First-principles data

According to LDA, Au₂WS₄ (space group No. 46) has a mean density of states in a window of roughly ±0.4 eV centred on E_F of 0.465 states/eV per atom.
According to GGA-PBEsol, AgCu2Al (space group Imm2) (-1.6% uniaxial strain along [001]) has a longest Ag–neighbour distance in the first coordination sphere of 2.796 Å and an average lateral strain of 0.699 %.
At the GGA-PBEsol level, La₃Mo₂N₃O₄ (space group No. 119) shows a mean density of states in a window of roughly ±0.4 eV centred on E_F of 0.270 states/eV per atom.
At the LDA level, CoAgO₄ (space group No. 38) shows a mean density of states in a window of roughly ±0.2 eV centred on E_F of 0.685 states/eV per atom.
According to LDA, InAlN₂ (space group No. 156) (with the lattice vectors of InGaN₂) has a frequency of the lowest Γ-point optical mode (negative values denote imaginary frequencies) of 147.2 cm^-1.
At the r²SCAN+rVV10 level, lead(II) sulfate (PbSO₄) (space group No. 31) shows a ΔE_f of -1.62 eV/atom. Measurements on PbSO4 (anglesite, Pnma) find a formation enthalpy of -919.94 kJ/mol (298 K).
According to GGA-PBEsol, PbGeSi₂O₈ (space group No. 156) has a m_e* of 0.64 m_e.
At the GGA-PBEsol level, Sc₃GaAlN₅ (space group No. 107) (+1.5% (001) biaxial strain) (remark: doubtful: the gap is so narrow that the bands may be inverted) shows a m_e* of 0.23 m_e.
At the GGA-PBEsol level, MgCd2SeTe2 (space group Cm) (+1.5% uniaxial strain along [010]) (remark: doubtful) shows a static ε_r of 10.3.
At the LDA level, AgAuSn (space group I4/mmm) (+3% uniaxial strain along [110]) shows a mean density of states in a window of roughly ±0.2 eV centred on E_F of 0.348 states/eV per atom.
At the PBE0 level, HfZr₂TiO₈ (space group No. 10) (-1% (001) biaxial strain) shows a calculated energy gap of 4.75 eV.
At the r²SCAN level, SnGeSi₂O₈ (space group No. 6) (+0.8% strain applied along the [001] axis) shows a longest Sn–neighbour distance in the first coordination sphere of 2.086 Å and an average lateral strain of -0.268 %.
According to GGA-PBEsol, titania-II has an atomic volume of 10.2 Å^3/atom. Experimentally, TiO2 (P42/mnm) has a volume of 10.39 Å³/atom (diffraction).
According to GGA-PBEsol, PdCo₂Ni (space group No. 123) has a mean density of states in a window of roughly ±0.2 eV centred on E_F of 1.306 states/eV per atom, an average Fermi velocity of 2.763 10⁵ m/s, a spin polarization near the Fermi level of -75.31 %, a largest local magnetic moment (spin contribution) of 1.724 μ_B, a direction-averaged ω_p of 6.538 eV and a free-carrier plasma energy in the ab plane of 6.676 eV.
At the GGA-PBEsol level, BaSrZr₂O₆ (space group No. 25) shows a static ε_r of 110.9.
At the SevenNet-l3i5 (machine-learned potential) level, Hf₂ZrNbO₈ (space group No. 115) shows a ΔE_f of -3.13 eV/atom.
According to r²SCAN, SnWO₅ (space group No. 107) has an atomic volume of 18.6 Å^3/atom.
According to PET-OMat-S (machine-learned potential), HfZr₃N₄ (space group No. 65) (remark: without LO-TO splitting) has a highest-frequency Γ mode without LO–TO splitting of 491 cm^-1.
At the GGA-PBE level, rock-salt titanium monocarbide shows a mean density of states in a window of roughly ±0.2 eV centred on E_F of 0.150 states/eV per atom and an average Fermi velocity of 5.708 10⁵ m/s.
According to LDA, MnCoPtPd (space group No. 47) has an atomic volume of 12.7 Å^3/atom.
At the GGA-PBEsol level, Fe₄Co₃Pd (space group No. 123) (P4/mmm ordering, 50% unlike pairs) shows a mean density of states in a window of roughly ±0.4 eV centred on E_F of 0.886 states/eV per atom, a spin polarization near the Fermi level of -57.62 %, a largest local magnetic moment (spin contribution) of 2.729 μ_B and an energy relative to the Im3̄m ordering of -33.47 meV atom⁻¹.
At the HSE06 level, WMoS₃Te (space group No. 156) (-3% (0001) biaxial strain) shows a calculated minimum vertical band gap of 1.485 eV.
At the GGA-PBE level, Sr₂ZrTiO₆ (space group No. 87) (at 2 GPa) shows a lattice constant a of 5.656 Å, a unit cell dimension c of 8.126 Å, a calculated density of 5.241 g/cc, a mean NN distance of 2.116 Å, a minimum first-shell distance around O of 1.976 Å and a longest O–neighbour distance in the first coordination sphere of 2.085 Å.
According to HSE06, antimony sulfide (Sb₂S₃) (space group No. 166) (+1.2% (0001) biaxial strain) has a calculated energy gap of 0.53 eV. Experiment gives unstrained Sb2S3 (Pnma) a band gap of 1.78 eV (298 K, direct).
At the r²SCAN level, Hf₃ZrO₈ (space group No. 115) (+2% (100) biaxial strain) shows a unit cell dimension c of 10.58 Å, a calculated density of 9.245 g/cc, a mean NN distance of 2.048 Å, a minimum first-shell distance around O of 2.034 Å, a longest O–neighbour distance in the first coordination sphere of 2.081 Å and a perpendicular strain ε_⊥ along the (100) normal of -1.532 %.
According to GGA-PBEsol, pyrite-type palladium diselenide (+1.5% (110) biaxial strain) has a mean density of states in a window of roughly ±0.4 eV centred on E_F of 0.580 states/eV per atom, an energy difference ΔE with respect to the unstrained lattice of 3.306 meV atom⁻¹ and a ⟨σ_∥⟩ (tension positive) of 1.744 GPa.
At the SevenNet-0 (machine-learned potential) level, ThDy (space group No. 221) (remark: not the ground state) shows a ΔE_f of 0.11 eV/atom.
At the PBE+U level, Tb6Gd2Ir5C12 (space group C2/m) shows an atomic volume of 15.3 Å^3/atom.
At the PBE+D4 level, MgCdZn₃S₅ (space group No. 160) shows a m_e* of 0.18 m_e.
According to PBE+D3(BJ), MgB₂Cl₈ (space group No. 164) has a calculated minimum vertical band gap of 3.506 eV.
At the PBE+D3(BJ) level, InGaS₂ (space group No. 187) (remark: without LO-TO splitting) shows a highest-frequency Γ mode without LO–TO splitting of 332 cm^-1.
According to SCAN, Sn2Si4C3Ge3 (space group Cm) (+2.4% biaxial strain in the (010) plane) has a mean density of states in a window of roughly ±0.4 eV centred on E_F of 0.180 states/eV per atom.